When Br₄Cs₂NpO₂ in C2/m is calculated with r2SCAN+U, the average volume per atom is 34 Å³/atom. Measurements on Ge2N2O (Cmc21) find a volume of 13.68 Å³/atom (diffraction). We ran r²SCAN on Ge₂N₂O in Cc and found that its average volume per atom is 13 Å³/atom. When N₂PSbTi₄ in P6̄m2 is calculated with r²SCAN, the average volume per atom is 13 Å³/atom. We ran r²SCAN on CuGePd₆Sr₂ in C2/m and found that its average volume per atom is 20 Å³/atom. When Ba3In2NpO9 in P-3m1 is calculated with r²SCAN, the average volume per atom is 15 Å³/atom. We ran r²SCAN on Ag₂Au₈Sc in C2/m and found that its average volume per atom is 18 Å³/atom. We ran r²SCAN on Ga₅MnV₆ in Cmmm and found that its average volume per atom is 14 Å³/atom. We ran r2SCAN+rVV10 on La₂Se₇U₂ in Imm2 and found that its average volume per atom is 26 Å³/atom.